Calculated properties

Measurements on unstrained AlSb (zincblende, F-43m) find a smallest direct gap of 2.3 eV (0 K, at zone centre).
Task: estimate the GGA-PBEsol result for wurtzite aluminum antimonide ((10-10) biaxial strain, ε = -1%).
Answer: calculated direct gap Eg,dir 0.894 eV

Task: estimate the AM05 result for MgCrO2 (space group P4/mmm, No. 123) (remark: not the ground state).
Answer: D(E) averaged from about 0.2 eV below to about 0.2 eV above EF 0.611 states/eV per atom, average vF 2.791 10⁵ m/s, spin polarization near the Fermi level 55.71 % and highest spin magnetic moment among all atomic sites 1.512 μ_B

Q: What does MACE-MPA-0 (machine-learned potential) give for CoRuCu4 (space group R-3m, No. 166)?
A: The formation enthalpy is 0.8 eV per atom.

Experiment gives HfGeO4 (I41/a) a volume of 10.34 Å³/atom (diffraction).
Task: estimate the GGA-PBE result for hafnium germanate (HfGeO4) (space group Cmmm, No. 65).
Answer: V/N 11 Å^3/atom